Simulation summary

At the PBE level, pyrite-type PtSb2 in Pa-3 shows a formation energy from the elements of -0.5 eV/atom. In the lab, it shows a formation enthalpy of -159.6 kJ/mol (powder, high-temperature direct synthesis calorimetry).
At the MS2 level, wurtzite InN in P63mc shows an isotropic shear modulus of 51.9 GPa, a Young's modulus of a randomly oriented polycrystal of 138 GPa, an isotropic Poisson's ratio of 0.330, a C11 of 212 GPa, a C12 of 108 GPa and a C13 of 91.3 GPa. Measurements on it find a C12 of 104 GPa (298 K). Measurements on InN (P63mc) find a C11 of 225 GPa (film, grazing-incidence inelastic x-ray scattering) and a C13 of 108 GPa (film, grazing-incidence inelastic x-ray scattering).
At the RPBE level, permingeatite (Cu<sub>3</sub>SbSe<sub>4</sub>) shows a mean atomic volume of 24 Å3/atom. When Cu3SbSe4 (I-42m) is measured, the volume is 22.59 Å³/atom (diffraction).
At the PBE level, α-rhodium(III) oxide shows a mean atomic volume of 11 Å3/atom.
At the vdW-DF2 level, 1T-CrTe2 in P-3m1 shows a net magnetic moment μ of 0.8 μ_B/atom. Measurements on it find a saturation moment per atom of 0.7 μB (magnetisation).
According to PBE, rock-salt hafnium nitride in Fm-3m, cubic has a formation energy from the elements of -1.7 eV/atom. Experimentally, it has a formation enthalpy of -369.3 kJ/mol (298 K).
According to r2SCAN+rVV10, Ga1 Pd2 Zr1 in Fm-3m, cubic has a lattice constant a of 6.388 Å. As measured, Ga1 Pd2 Zr1 (Fm-3m) has a = 6.375 Å (polycrystal, powder XRD).
At the rev-vdW-DF2 level, B1 cadmium oxide (remark: the same as its TO mode, since it is a metal in this method) shows a long-wavelength LO phonon frequency ω<sub>LO</sub> of 250 1/cm. In the lab, CdO (Fm-3m) shows a zone-centre LO phonon of 65.5 meV, or 528 cm⁻¹.